DFT results

In2AlGaSe4 (space group P1), +0.8% biaxial strain in the (001) plane
functional: HSE06
calculated lowest direct band-gap energy E_dir: 1.341 eV

Ag2 Cs1 Na1 Se2 (space group P-3m1, trigonal)
functional: HSE06
calculated lowest direct band-gap energy E_dir: 1.072 eV

F6 In2 Zr1 (space group C2/m, monoclinic), +2% [100] uniaxial strain, lateral dimensions fixed
functional: HSE06
calculated lowest direct band-gap energy E_dir: 3.976 eV

CdZnSSe (space group P63mc)
functional: HSE06
calculated lowest direct band-gap energy E_dir: 2.246 eV
experiment: Cd0.5Zn0.5S0.5Se0.5 (wurtzite, P63mc): band gap = 2.43 eV (film, 300 K, optical transmission)

Ba2SiO4 (space group I4/mmm)
functional: GW (G0W0@r2SCAN)
calculated lowest direct band-gap energy E_dir: 4.799 eV

Mg3SnS2Te2 (space group P3m1), at 6 GPa
functional: GW (G0W0@HSE06)
calculated lowest direct band-gap energy E_dir: 1.986 eV

Br6 Ge2 Pb1 (space group C2/m, monoclinic)
functional: PBEsol
remark: doubtful: it relaxed to a cell whose proportions differ from the given one's by over 8%
calculated lowest direct band-gap energy E_dir: 2.959 eV

Mg1 O3 Zn2 (space group I-4m2, tetragonal), at 4 gigapascals
functional: DD-RSH-CAM
calculated lowest direct band-gap energy E_dir: 4.810 eV
experiment: Mg1 O3 Zn2 (alloy, P63mc): band gap = 3.99 eV (film, optical transmission)

alpha-germanium(IV) nitride
functional: HSEsol
calculated lowest direct band-gap energy E_dir: 3.829 eV

Mg2 O7 Sr1 Ti2 (space group Imm2, orthorhombic)
functional: GW (G0W0@PBE)
calculated lowest direct band-gap energy E_dir: 4.853 eV

Mg2 S3 Te3 Zn4 (space group P3m1, trigonal), keeping the Cd2Zn4S3Te3 lattice
functional: HSE06
calculated lowest direct band-gap energy E_dir: 1.343 eV

Cd1 Pb2 Sn2 Te5 (space group P3m1, trigonal)
functional: r2SCANh
calculated lowest direct band-gap energy E_dir: 1.371 eV

Ca2Zn3Se4Te (space group R3m)
functional: M06-SX
calculated lowest direct band-gap energy E_dir: 1.480 eV

CdCN2 (cadmium carbodiimide) (space group R-3m, rhombohedral), [11-20]–[1-100] shear strain: +1.2%
functional: DSH
calculated lowest direct band-gap energy E_dir: 4.533 eV

antifluorite dicalcium stannide, +2% [001] uniaxial strain, lateral dimensions fixed
functional: DD-RSH-CAM
calculated lowest direct band-gap energy E_dir: 1.094 eV
experiment: unstrained Ca2Sn (Pnma): band gap = 0.9 eV (298 K, from conductivity slope or optical absorption edge, not stated which)

Hf2TiTe3H6 (space group Cm)
functional: TM
remark: doubtful: the gap is so narrow that the bands may be crossed or inverted
calculated lowest direct band-gap energy E_dir: 0.405 eV

As2 Ca1 Mg1 Na2 (space group P-4m2, tetragonal)
functional: r2SCAN
calculated lowest direct band-gap energy E_dir: 1.586 eV

S1 Se1 Zr1 (space group Pnma, orthorhombic)
functional: r2SCAN-L
calculated lowest direct band-gap energy E_dir: 1.075 eV

Na4BaBi2 (space group R-3m)
functional: B3PW91
calculated lowest direct band-gap energy E_dir: 0.925 eV

HfSe3 (hafnium triselenide) (space group P21/m, monoclinic), -0.75% uniaxial strain parallel to [010]
functional: r2SCAN+D3(BJ)
calculated lowest direct band-gap energy E_dir: 0.754 eV

As2 Hg1 S4 (space group C2/m, monoclinic)
functional: HSE06
calculated lowest direct band-gap energy E_dir: 2.244 eV

Zr3N4 (space group R-3m), -0.8% biaxial strain in the (0001) plane
functional: LDA
calculated lowest direct band-gap energy E_dir: 1.153 eV
experiment: unstrained Zr3N4 (cubic (c-Zr3N4), I-43d): band gap = 1.6 eV

InGa2Al3P6 (space group P-4m2)
functional: HSE06
calculated lowest direct band-gap energy E_dir: 2.336 eV

LaSeF (lanthanum fluoroselenide) (space group R-3m, rhombohedral)
functional: AM05
calculated lowest direct band-gap energy E_dir: 2.492 eV
experiment: LaSeF (P4/nmm): band gap = 2.2 eV